With GGA-PBEsol, we obtain for hexagonal yttrium iridium boride (YIr₃B₂) (space group P6/mmm, hexagonal) a formation energy from the elements of -0.70 eV per atom.
With PET-MAD-S 1.6 (machine-learned potential), we obtain for tetragonal AgInSn intermetallic (space group I4mm, tetragonal) (remark: without LO-TO splitting) a highest optical phonon frequency at Γ of 106 cm^-1.
Calculations on TiPt2 (space group Cmcm) with GGA-PBEsol yield a formation energy from the elements of -0.87 eV per atom.
Calculations on tetragonal ScRhAu₂ intermetallic (space group P4/mmm, tetragonal) with mBEEF yield an average volume per atom of 16.2 Å^3/atom.
Calculations on rhombohedral Y₂NiSiO₆ (space group R3̄, rhombohedral) with r²SCAN yield a formation energy from the elements of -3.05 eV per atom.
Calculations on Li2HfCl6 (space group P-31m) with HSE06+BSE yield a lowest direct exciton binding energy of 1.992 eV, an energy of the first bright exciton of 3.919 eV and a refractive index n at 589 nm with electron-hole interaction of 1.906.
With HSE, we obtain for rhombohedral sodium zinc fluoride (Na₃ZnF₆) (space group R3, rhombohedral) (on the lattice of Na3HgF6) a calculated bandgap of 0.00 eV.
Calculations on trigonal zirconium niobium rhenium sulfide (ZrNb₂ReS₈) (space group P3m1, trigonal) (-1.6% biaxial strain in the (0001) plane) with rVV10 yield an out-of-plane strain normal to (0001) of 0.524 %.
With WC, we obtain for tetragonal TiZr₂ intermetallic (space group I4/mmm, tetragonal) (on the lattice of HfZr2) an electronic density of states near the Fermi level (within about 0.2 eV) of 1.923 states/eV per atom and an average vF of 2.412 10⁵ m/s.
With PBEsol+SOC, we obtain for AuGaO2 (space group P63/mmc) an electronic density of states near the Fermi level (within about 0.2 eV) of 0.089 states/eV per atom.
Calculations on tetragonal TaNi₅Al₄ intermetallic (space group P4/mmm, tetragonal) with HSEsol yield a calculated bandgap of 0.00 eV.
With GGA-PBEsol, we obtain for CuHg2ScTe4 (space group Cm) a formation energy from the elements of -0.34 eV per atom.
Calculations on trigonal ordered Ga₀.₈₇₅Al₀.₁₂₅Se (space group P3m1, trigonal) with HSE06+D3(BJ) yield a me* of 0.43 m0.
Calculations on monoclinic Ga₃InAsN₃ (space group Pm, monoclinic) with PET-OMAD-S (machine-learned potential) yield an isotropic shear modulus μ (Hill approximation) of 52.14 GPa, an E_Hill of 136.8 GPa, a highest zone-center phonon frequency of the computed cell of 598.7 cm^-1, a ΔH_mix relative to InGa₃As₄ (Pm) and InGa₃N₄ (Pm) of 144.4 meV atom⁻¹, a Hill-averaged Poisson ratio of 0.312 and an empirical-model Hv of 7.873 GPa.
Calculations on orthorhombic CsO (caesium peroxide) (space group Cmce, orthorhombic) (+0.75% uniaxial strain along [010]) with r²SCAN (remark: without LO-TO splitting) yield a highest optical phonon frequency at Γ of 823 cm^-1. In experiments on unstrained CsO (Immm), the highest zone-centre phonon is 742.5 cm⁻¹ (powder, Raman).
Calculations on orthorhombic MnGa intermetallic (space group Cmcm, orthorhombic) (+2.4% shear strain between [100] and [010]) with GGA-PBEsol (remark: without LO-TO splitting) yield a highest optical phonon frequency at Γ of 295 cm^-1.